Simulation summary

monoclinic Cl4W (space group C2/m) was studied in B3LYP, where its calculated E_gap equals 1.79 eV.
Within vdW-DF2, dimorphite (As4S3) is found to have a calculated E_gap of 1.95 eV.
orthorhombic Ag2I3O11V (space group Pbca) was studied in LDA, where its calculated E_gap equals 0.65 eV.
Within r2SCANh, monoclinic H3LiO6Se2 (space group Pc) is found to have a calculated E_gap of 5.70 eV. As measured, it has an optical gap of 4.9 eV (single crystal, 293 K, optical absorption edge).
Within HSE06 with spin-orbit coupling, tetragonal CdSe4SnTl2 (space group I-42m) (r2SCAN+rVV10 optimized structure) is found to have a calculated E_gap of 0.89 eV. When it is measured, the band gap is 1.39 eV (optical).
orthorhombic InLiS2 (geometry: r2SCAN) was studied in G0W0 from r2SCAN, plus r2SCAN's shift by spin-orbit coupling, where its calculated E_gap equals 3.88 eV. In experiments on it, the band gap is 3.6 eV.
Within vdW-DF-cx, CoCO3 (space group R-3c) is found to have a calculated E_gap of 0.25 eV.
Within optB86b-vdW, half-Heusler CoSbTi is found to have a calculated E_gap of 1.08 eV.
Within RPBE, Ba2BiInSe5 (space group Cmc21) is found to have a calculated E_gap of 1.16 eV. Measurements on Ba2BiInSe5 (Cmc21) find a band gap of 1.4 eV.
Within HSE06+D3, orthorhombic N5Ta3 is found to have a calculated E_gap of 2.26 eV.
cubic GaMo4S8 (space group F-43m) was studied in vdW-DF-cx, where its calculated E_gap equals 0.00 eV.
Within BLYP, galena (PbS) (space group Fm-3m) is found to have a calculated E_gap of 0.78 eV. As measured, it has a band gap of 0.41 eV (cubic, 298 K).
double perovskite AlCa2O6Ta was studied in r2SCAN+rVV10, corrected for spin-orbit coupling, where its calculated E_gap equals 4.69 eV.
orthorhombic Bi3CsSe5 (space group Pnma) (r2SCAN+rVV10 optimized structure) was studied in HSE06 with spin-orbit coupling, where its calculated E_gap equals 0.89 eV.
orthorhombic PS4Tl3 (space group Pnma) (r2SCAN+rVV10 optimized structure) was studied in HSE06, where its calculated E_gap equals 2.64 eV. When it is measured, the band gap is 2.0 eV (from S K emission and absorption edges, error 0.2 eV, X-ray emission and absorption).
Within HSE06, ilmenite (FeO3Ti) (lattice parameters and atomic positions from r2SCAN+U) is found to have a calculated E_gap of 2.50 eV.
xenotime YPO4 (space group I41/amd) (on the r2SCAN structure) was studied in HSE06 with spin-orbit coupling, where its calculated E_gap equals 7.83 eV. In the lab, it shows a band gap of 8.1 eV.
Within G0W0 from r2SCAN, plus r2SCAN's shift by spin-orbit coupling, beta-Ga2O3 (space group C2/m) (on the r2SCAN structure) is found to have a calculated E_gap of 4.84 eV. Measurements on it find a band gap of 4.6 eV (beta, monoclinic, powder, 300 K, diffuse reflectance).
Within HSE06, orthorhombic Se5Th2 (space group Pbcn) (geometry: r2SCAN) is found to have a calculated E_gap of 1.37 eV.
Within r2SCANh, orthorhombic CrK2O4 (space group Pnma) is found to have a calculated E_gap of 4.28 eV.
rock-salt AgBr (space group Fm-3m) (on the r2SCAN structure) was studied in r2SCAN0, where its calculated E_gap equals 3.11 eV. In the lab, AgBr (Fm-3m) shows a band gap of 2.6 eV (NaCl structure, 298 K).
Within r2SCANh, FePS3 (space group C2/m) (on the r2SCAN+rVV10 structure) is found to have a calculated E_gap of 1.99 eV.
Cs2SO4 (space group Pnma) was studied in HSE06, where its calculated E_gap equals 6.85 eV.
Within r2SCAN+D4, Sr2SnSe5 (space group P21212) is found to have a calculated E_gap of 1.35 eV.
YSAG (Al3O12Sc2Y3) was studied in LDA, where its calculated E_gap equals 4.42 eV. Experiment gives Al3O12Sc2Y3 (Ia-3d) a band gap of 6.0 eV (garnet, 298 K).
Within r2SCANh, tetragonal F4Sn (space group I4/mmm) is found to have a calculated E_gap of 5.38 eV.
Within PBE0, hexagonal O6RbScSe2 (space group P6_3mc) is found to have a calculated E_gap of 6.78 eV. Experiment gives it an optical gap of 4.9 eV (298 K, UV-vis diffuse reflectance).
Nd4InSbS9 (space group P43212) (on the r2SCAN structure) was studied in r2SCAN0 (remark: 4f levels left out), where its calculated E_gap equals 4.07 eV. In the lab, Nd4InSbS9 (tetragonal) shows a band gap of 2.12 eV.
Within HSE06+D3, NaCl-type AsGd is found to have a calculated E_gap of 0.00 eV.
Within vdW-DF-cx, tetragonal Cu2O5S2Sc2Sr3 (space group I4/mmm) is found to have a calculated E_gap of 1.93 eV. As measured, it has a band gap of 3.1 eV.
orthorhombic In2Te3 (space group Imm2) (r2SCAN+rVV10 optimized structure) was studied in PBEsol with ACBN0's U's, where its calculated E_gap equals 0.70 eV. Experiment gives In2Te3 (sphalerite, high-temperature, F-43m) a band gap of 1.0 eV (298 K, approximate).
monoclinic BaS2Sn (space group P2_1/c) (r2SCAN+rVV10 optimized structure) was studied in r2SCAN0, where its calculated E_gap equals 3.21 eV. When BaS2Sn (P21/c) is measured, the band gap is 2.4 eV (monoclinic).